First-principles data

- L10 NiCu (101) surface, 12.0 Å thick film: PET-MAD-S 1.6 (machine-learned potential) surface energy per unit area 1.98 J m⁻²
- Sc2PbSnO6 [R3], Ti substituting for Sc (site 1 of 2), 1 in 6: PBEsol unit cell dimension a 5.562 Å, lattice constant c 14.42 Å, mean distance between the dopant and its 6 nearest neighbours 2.001 Å, relative variation of the volume per atom -0.750 %
- AgCuIn2Te4 [I-4], Ge substituting for In (site 1 of 2), 1 in 8: PBE substitutional energy 1.05 eV
- ordered WSe<sub>0.5</sub>Te<sub>1.5</sub>, 2D form: PBEsol (remark: doubtful) E<sub>vac</sub> − E<sub>CBM</sub> 4.46 eV
- tetragonal Ti<sub>5</sub>SiN<sub>8</sub> [I-4], neutral interstitial lithium atom, 28-site supercell, all Δμ = 0 relative to the elemental phases: PBEsol (remark: doubtful: it includes the strain energy of another functional's geometry) E<sub>form</sub> -0.21 eV
- trigonal InGaAlSb<sub>3</sub> [P3m1], neutral indium-on-aluminum antisite defect, 24 atoms per supercell: PBE+D3 calculated highest occupied to lowest unoccupied eigenvalue gap 0.000 eV
- tetragonal In<sub>2</sub>GaSb<sub>3</sub> (100) surface [I-4m2], 9.2 Å thick film: r²SCAN VBM depth below vacuum 4.76 eV
- monoclinic SnSSe [Cm], 2D form, 2 ML: PBE+D3(BJ) (remark: doubtful) E<sub>vac</sub> − E<sub>CBM</sub> 5.18 eV
- monoclinic Ca<sub>2</sub>Ti<sub>2</sub>MnO<sub>8</sub> (110) surface [C2/m], 15.6 Å thick film: B3LYP total magnetic moment per atom 0.23 Bohr magnetons per atom
- rhombohedral Mg<sub>5</sub>Ge [R32], substitutional indium on the magnesium site (next to 3 Ge and 9 Mg), 1 out of 20: PET-OMAD-S (machine-learned potential) substitutional energy -0.15 eV
- SnCu, (10-10)-oriented film, around 7 angstroms thick, outermost tin swapped out for bismuth: PBEsol work function Φ 4.48 eV
- trigonal ordered W<sub>0.5</sub>Mo<sub>0.5</sub>S<sub>1.5</sub>Te<sub>0.5</sub> [P3m1]: PBE+D3(BJ) unit cell dimension a 3.232 Å, lattice constant c 12.45 Å
- rhombohedral ScInAl<sub>2</sub>O<sub>6</sub> [R3]: HSE03 (remark: doubtful: it includes the strain energy of another functional's geometry) mixing enthalpy with respect to R3c InAlO<sub>3</sub> and R3c ScAlO<sub>3</sub> 3.379 meV/atom
- ZnCdIn4O8 [F-43m]: PBE compression modulus 129 GPa
- CdMnSeTe [Cm], Bi substituting for Se, 1 in 8: PBEsol unit cell dimension a 7.514 Å, b lattice parameter 4.375 Å, lattice constant c 7.487 Å, mean distance between the dopant and its 4 nearest neighbours 2.776 Å, relative variation of the volume per atom 1.417 %
- 3R-WS2 [R3m], sheet, 3 layers: r2SCAN+D3(BJ) mean nearest-neighbour distance 2.406 Å, thickness between the outermost atoms 15.55 Å, avg. interlayer spacing 6.211 Å
- trigonal ordered Mg<sub>0.5</sub>Zn<sub>0.5</sub>Se [P3m1]: PET-MAD-S 1.6 (machine-learned potential) compression modulus 53 GPa
- Th2SiGe [Pmc21]: PET-MAD-S 1.6 (machine-learned potential) modulus of rigidity (Hill average) 46.29 GPa, polycrystalline Young's modulus (Hill) 119.1 GPa, Hill-averaged Poisson ratio 0.286, longitudinal sound speed in the polycrystalline material 3.993 km s⁻¹, polycrystalline shear wave velocity 2.185 km s⁻¹, elastic Debye temperature θ<sub>D</sub> 250.8 K
- CSi3 [R3m], In substituting for Si (next to 3 C), 1 in 21: GFN1-xTB (tight binding) electronic density of states near the Fermi level (within about 0.4 eV) 0.132 states/eV per atom
- Ge7Si5 [P1], As substituting for Ge (next to 3 Ge and 1 Si), 1 in 21: r²SCAN calculated maximum bandgap in the neighbourhood of the Fermi energy 0.751 eV, calculated highest occupied to lowest unoccupied eigenvalue gap 0.000 eV
- trigonal Rb<sub>2</sub>PdC<sub>2</sub> [P-3m1]: PBEsol calculated lowest direct band-gap energy E<sub>dir</sub> 1.504 eV [experimental value: smallest direct gap 2.77 eV (powder, diffuse reflectance)]
- Pb3SSeTe [P3m1, trigonal], (11-20) face, t_film = 8.7 Å: PBEsol calculated lowest direct band-gap energy E<sub>dir</sub> 1.113 eV
- triclinic ordered ZnGe<sub>0.5</sub>Sn<sub>0.25</sub>Si<sub>0.25</sub>N<sub>2</sub> [P1]: PBE average distance from Sn to its 4 nearest neighbors 2.066 Å
- cubic Rh (110) surface [Fm-3m], 8.0 Å thick film: LDA (remark: doubtful: it includes the strain energy of another functional's geometry) surface energy per unit area 2.99 J m⁻²
- NbCo2Al [P4/mmm], (110) surface, 3.9 Å film: LDA (remark: doubtful: it includes the strain energy of another functional's geometry) surface energy per unit area 2.61 J m⁻²
- rhombohedral ordered In<sub>0.5</sub>Al<sub>0.5</sub>Sb [R3m], substitutional germanium on the aluminum site, biaxial ε<sub>∥</sub> = +0.75% in (0001) ({111} in cubic indices), 1/7 substitution: PBEsol unit cell dimension a 4.518 Å, lattice constant c 21.90 Å, mean distance between the dopant and its 4 nearest neighbours 2.762 Å, relative variation of the volume per atom 0.152 %
- CoNi2Al3 [P-3m1], (10-10) surface, 3.5 Å film: r²SCAN (remark: doubtful: it includes the strain energy of another functional's geometry) surface energy per unit area 2.30 J m⁻²
- ZrSn3Te8 [R3m]: PBEsol unit cell dimension a 8.000 Å, lattice constant c 40.26 Å
- In5PAs4 [R3m], (11-20) surface, 6.4 Å film: PBE calculated lowest direct band-gap energy E<sub>dir</sub> 0.776 eV
- orthorhombic InBF<sub>4</sub> [Pnma], neutral vacant fluorine site (site 1 of 3), 24-site supercell, all Δμ = 0 relative to the elemental phases: PBE E<sub>form</sub> 5.82 eV
- trigonal K<sub>3</sub>NaTeSO<sub>8</sub> [P3m1]: PBE+D3(BJ) m<sub>e</sub>* 0.73 m_0
- rhombohedral Sb2Te3 [R-3m], As substituting for Te (6-fold site), 1 in 21: rev-vdW-DF2 substitutional energy 0.68 eV